First-principles data

Compound & Space group & Case & Functional & Remark & Result & measured \\
\hline
PtNiGeSi & Pm & - & PET-OMat-S (machine-learned potential) & - & volume 14.6 Å³ per atom & - \\
ordered HgS0.5Te0.5 & P3m1 & - & HSE06 & - & theoretical band gap 0.00 eV & - \\
WSbBr & P-6m2 & - & rev-vdW-DF2 & doubtful: it includes the strain energy of another functional's geometry & formation energy 0.38 eV per atom & - \\
SeBr & Aea2 & at 4 GPa & rev-vdW-DF2 & - & theoretical band gap 0.71 eV & - \\
NiAs-type PtBi & P63/mmc & - & LDA & - & density of states within about 0.2 eV of the Fermi level 0.447 states/eV per atom; mean Fermi velocity 9.111 10⁵ m/s & - \\
VSiC2 & Pm & - & GGA-PBE & - & density of states within about 0.4 eV of the Fermi level 0.519 states/eV per atom; spin polarisation near the Fermi level 13.36 %; largest spin moment on one atom 0.577 μB & - \\
Al2AsSb & R3m & - & r²SCAN & - & volume 26.1 Å³ per atom & - \\
MoFe2B4 & Immm & - & GGA-PBEsol & - & formation energy -0.47 eV per atom & - \\
LiNbO3 & P4mm & - & r²SCAN+rVV10 & - & theoretical band gap 2.24 eV & LiNbO3 (trigonal, R3c): band gap 4.0 eV \\
Dy5Co2Bi & I4/mcm & - & GGA-PBE & - & lattice constant a 7.613 Å; lattice constant c 13.78 Å & - \\
Pb2CuCdO4 & P4/mmm & at 6 GPa & LDA & - & volume 14.6 Å³ per atom & - \\
corundum-type Ti2O3 & R-3c & +0.5% uniaxial strain along [11-20] & GGA-PBE & doubtful & density of states within about 0.2 eV of the Fermi level 0.410 states/eV per atom & - \\
Y3Sc2In3N8 & Cm & +1% biaxial strain in the (010) plane & r²SCAN & - & theoretical smallest direct gap 1.637 eV & - \\
MnVSi2 & P21 & -3.6% uniaxial strain along [010], other dimensions held & GGA-PBEsol & - & net magnetic moment 0.15 μB per atom & - \\
MgGeN2 & R-3m & +1.6% uniaxial strain along [0001] & GGA-PBE & - & static dielectric constant 25.3 & - \\
In4Se3S & P3m1 & - & PBE+D3(BJ) & without LO-TO splitting & highest zone-center phonon frequency 258 cm⁻¹ & - \\
Ba2PbTiO6 & Fm-3m & - & GGA-PBEsol & - & lowest optical phonon at the zone centre (negative if imaginary) -27.46 cm⁻¹ & - \\
rock-salt GaAs & - & - & PET-OMat-S (machine-learned potential) & - & shear modulus (Hill average) 18.96 GPa; Young's modulus (Hill average) 51.45 GPa; energy relative to the zinc blende structure 326.8 meV/atom & GaAs (F-43m): shear modulus 46.6 GPa, Young's modulus 116 GPa \\
TiMoN2 & P3m1 & -1.5% biaxial strain in the (10-10) plane & GGA-PBEsol & - & lattice constant c 16.24 Å; density 7.569 g/cm³; mean distance to the nearest neighbour 2.111 Å; shortest distance from Mo to its first shell of neighbours 2.147 Å; longest distance from Mo to its first shell of neighbours 2.162 Å; strain normal to the (10-10) plane 1.064 % & - \\
ordered LaAl1.5In0.5 & Pmm2 & -1% biaxial strain in the (001) plane & r²SCAN & - & theoretical band gap 0.00 eV & - \\
In3As2Sb & Cm & - & r²SCAN & - & volume 30.7 Å³ per atom & - \\
SiO2 & C2/c & - & GGA-PBEsol & - & mean electron effective mass 0.55 electron masses & SiO2 (amorphous): electron mass 0.5 m_e (film, tunnelling effective mass, thermally grown thin oxide, Fowler-Nordheim tunnelling) \\
ordered GeSe0.5Te0.5 & P4/mmm & - & LDA & - & volume 23.3 Å³ per atom & - \\
La2O3 & Ia-3 & on the lattice of Y2O3 & HSE06@PBE & - & theoretical band gap 5.01 eV & unstrained La2O3 (P-3m1): band gap 5.7 eV \\
WC & P63mc & +1.2% biaxial strain in the (0001) plane & MACE-MPA-0 (machine-learned potential) & - & energy relative to the unstrained cell 6.061 meV/atom; mean in-plane stress, positive in tension 6.531 GPa & - \\
MgCoO2 & Cm & +1% biaxial strain in the (100) plane & LDA & - & largest spin moment on one atom 2.135 μB & - \\
Cs2LiYCl6 & Fm-3m & at 4 GPa & PBE0 & - & theoretical smallest direct gap 7.017 eV & Cs2LiYCl6 (Fm-3m) at ambient pressure: band gap 7.5 eV (estimate from optical spectroscopy) \\
CdZnGa4O8 & F-43m & +2.4% uniaxial strain along [110] & HSE06@PBE & - & theoretical smallest direct gap 3.483 eV & - \\
CSi7 & Cm & -0.75% biaxial strain in the (001) plane & GGA-PBEsol & - & density of states within about 0.2 eV of the Fermi level 0.073 states/eV per atom; energy relative to the unstrained cell 1.308 meV/atom; mean in-plane stress, positive in tension -1.603 GPa & - \\
delafossite CuTaN2 & R-3m & -3% uniaxial strain along [1-100], other dimensions held & GGA-PBE & - & hole mass (harmonic mean over directions) 0.322 m_e; energy relative to the unstrained cell 13.48 meV/atom; uniaxial stress, positive in tension -11.41 GPa & - \\
SrHfS6 & - & sheet & GGA-PBEsol & - & formation energy -0.95 eV per atom & - \\
SnGeSi2O8 & Pmmm & - & rSCAN & - & mean electron effective mass 0.32 electron masses & - \\